Computed values

Within DFT (PBEsol), neutral antisite Ga on the Ti sublattice in Ga6Ti (No. 194) (28-atom supercell, Ga-rich conditions) is found to have an E_f of 0.97 eV.
Sn2Ni2Sb (No. 11) was studied in DFT (r2SCAN), where its calculated band-gap energy equals 0.00 eV.
Neutral antisite Nb on the Ti sublattice in AlCo5NbTi (No. 123) (supercell of 32 atoms) was studied in SOGGA11, where its average DOS within approximately ±0.4 eV of the Fermi level equals 0.679 states/eV per atom, its electron spin polarization in an energy window around EF equals -11.84 %, its total magnetic moment per cell equals 2.047 μ_B and its maximum spin magnetic moment on a single atom equals 0.312 μ_B.
Within DFT (LDA), the Pd3Mg2As2 (010) surface (No. 12) (9.2 Å thin film) is found to have a workfunction of 4.69 eV.
Within HSE12, a (110) thin film of RhFe2Zr3 (thickness ≈ 9 Å, indexed as {110} in the underlying cubic cell) (remark: doubtful) is found to have a workfunction of 4.02 eV.
BiLa3O3 (No. 12) was studied in DFT (PBEsol), where its average electron effective mass equals 0.79 m_e.
Within vdW-DF3-opt2, Pb5S2I6 (No. 12) is found to have a calculated band-gap energy of 1.71 eV. Measurements on it find a band gap of 1.73 eV (diffuse reflectance).
Within DFT (PBEsol), a (110) thin film of Al4CuCoRu2 (~8 Å thick, outermost Al replaced by Ag) is found to have a workfunction of 4.68 eV.
Within DFT (PBEsol), Rh substituting for Cu (site 2 of 2) in Cu2ZnGeTe4 (I-4) (1 in 8) (remark: doubtful) is found to have a substitutional energy of 0.60 eV.
Within DFT (PBEsol), the TiWHf2O8 (100) surface (No. 35) (10.0 Å thin film) is found to have a net spin moment of 0.16 μB per atom.
Within DFT (PBEsol), the VMoC2 (10-10) surface (No. 164) (12.4 Å thin film) is found to have a workfunction of 4.63 eV.
the RuTaPb2O6 (11-20) surface (No. 148) (11.3 Å thin film) was studied in r2SCAN+rVV10, where its CBM depth below vacuum equals 4.53 eV.
V substituting for Ag in chalcopyrite AgAlSe2 (I-42d) (10% V) was studied in DFT (r2SCAN), where its cell parameter a equals 6.016 angstrom, its c equals 10.85 angstrom, its ⟨d⟩ from the doped site to its 4 NNs equals 2.597 angstrom and its volume change per atom equals -0.280 %.
the Ni3PtSi4 (010) surface (No. 11) (6.8 Å thin film) was studied in hybrid DFT (HSE06), where its average DOS within approximately ±0.2 eV of the Fermi level equals 0.296 states/eV per atom.
SrLaO4 (C2/m) was studied in DFT (r2SCAN), where its ΔHf equals -2.49 eV/atom.
Within hybrid DFT (HSE06), BiGaCsH (No. 156) is found to have a calculated direct gap Eg,dir of 0.397 eV and a hole eff. mass (directional harmonic avg.) of 0.059 m_e.